Calculated properties

Al2SiS (I-42d) (-2% uniaxial strain along [100]) was studied in PET-MAD-S 1.6 (machine-learned potential), where its Tr(κ_L)/3 at 300 K equals 26.21 W/m·K, its in-plane (⊥ c) lattice thermal conductivity at 300 K equals 26.71 W/m·K, its c-axis phonon thermal conductivity κ_ph at T = 300 K equals 25.20 W/m·K and its Tr(κ_L)/3 at 300 K with zero isotopic mass variance equals 26.43 W/m·K. Within PET-OMat-S (machine-learned potential), CaF2 (Fm-3m) is found to have a Tr(κ_L)/3 at 300 K of 7.081 W/m·K and a Tr(κ_L)/3 at 300 K with zero isotopic mass variance of 7.107 W/m·K. Experimentally, CaF2 (Fm-3m) has a thermal conductivity of 10 W/(m K) (cubic). Ga3AlP4 (Amm2) was studied in PET-MAD-S 1.6 (machine-learned potential), where its Tr(κ_L)/3 at 300 K equals 45.58 W/m·K and its Tr(κ_L)/3 at 300 K with zero isotopic mass variance equals 47.00 W/m·K. Within PET-OMAD-S (machine-learned potential), alpha-BeO is found to have a Tr(κ_L)/3 at 300 K of 338.4 W/m·K, an in-plane (⊥ c) lattice thermal conductivity at 300 K of 344.3 W/m·K, a c-axis phonon thermal conductivity κ_ph at T = 300 K of 326.4 W/m·K and a Tr(κ_L)/3 at 300 K with zero isotopic mass variance of 345.0 W/m·K. When it is measured, the thermal conductivity is 250 W/(m K) (wurtzite, ceramic), the thermal conductivity is 370 W/(m K) (bromellite, in the basal plane) and the thermal conductivity is 270 W/(m K) (ceramic, 323 K, 99.5% BeO). Within PET-OMat-S (machine-learned potential), In2GaP3 (P3m1) (-1.5% biaxial strain in the (0001) plane) is found to have a Tr(κ_L)/3 at 300 K of 33.90 W/m·K, an in-plane (⊥ c) lattice thermal conductivity at 300 K of 34.25 W/m·K, a c-axis phonon thermal conductivity κ_ph at T = 300 K of 33.19 W/m·K and a Tr(κ_L)/3 at 300 K with zero isotopic mass variance of 34.45 W/m·K. MgZnTe2 (P-4m2) (1/1 SL) was studied in PET-OMAD-S (machine-learned potential), where its Tr(κ_L)/3 at 300 K equals 10.53 W/m·K, its in-plane (⊥ c) lattice thermal conductivity at 300 K equals 11.20 W/m·K, its c-axis phonon thermal conductivity κ_ph at T = 300 K equals 9.190 W/m·K and its Tr(κ_L)/3 at 300 K with zero isotopic mass variance equals 10.88 W/m·K. Within GGA-PBEsol, Zn2TeSe (P-4m2) is found to have a Tr(κ_L)/3 at 300 K of 12.99 W/m·K, an in-plane (⊥ c) lattice thermal conductivity at 300 K of 13.09 W/m·K, a c-axis phonon thermal conductivity κ_ph at T = 300 K of 12.80 W/m·K and a Tr(κ_L)/3 at 300 K with zero isotopic mass variance of 13.48 W/m·K. Within r²SCAN, BeZn2Se2Te (P3m1) is found to have a Tr(κ_L)/3 at 300 K of 16.95 W/m·K, an in-plane (⊥ c) lattice thermal conductivity at 300 K of 18.62 W/m·K, a c-axis phonon thermal conductivity κ_ph at T = 300 K of 13.62 W/m·K and a Tr(κ_L)/3 at 300 K with zero isotopic mass variance of 18.20 W/m·K. Within GGA-PBEsol, LaSi2TaO8 (I-4) (remark: doubtful: two programs disagree under PBEsol) is found to have a Tr(κ_L)/3 at 300 K of 3.626 W/m·K, an in-plane (⊥ c) lattice thermal conductivity at 300 K of 4.230 W/m·K, a c-axis phonon thermal conductivity κ_ph at T = 300 K of 2.418 W/m·K and a Tr(κ_L)/3 at 300 K with zero isotopic mass variance of 3.629 W/m·K. B3 MgS was studied in r²SCAN, where its Tr(κ_L)/3 at 300 K equals 44.11 W/m·K and its Tr(κ_L)/3 at 300 K with zero isotopic mass variance equals 46.83 W/m·K. Within PET-OMat-S (machine-learned potential), Sr2SSe (R-3m) is found to have a Tr(κ_L)/3 at 300 K of 5.376 W/m·K, an in-plane (⊥ c) lattice thermal conductivity at 300 K of 5.191 W/m·K, a c-axis phonon thermal conductivity κ_ph at T = 300 K of 5.747 W/m·K and a Tr(κ_L)/3 at 300 K with zero isotopic mass variance of 5.466 W/m·K. Within PET-MAD-S 1.6 (machine-learned potential), rhombohedral LaAlO3 ((10-10) plane strained biaxially by +2.4%) is found to have a Tr(κ_L)/3 at 300 K of 7.489 W/m·K, an in-plane (⊥ c) lattice thermal conductivity at 300 K of 6.962 W/m·K, a c-axis phonon thermal conductivity κ_ph at T = 300 K of 8.543 W/m·K and a Tr(κ_L)/3 at 300 K with zero isotopic mass variance of 7.493 W/m·K. In the lab, unstrained LaAlO3 (R-3c) shows a thermal conductivity of 9 W/(m K) (295 K).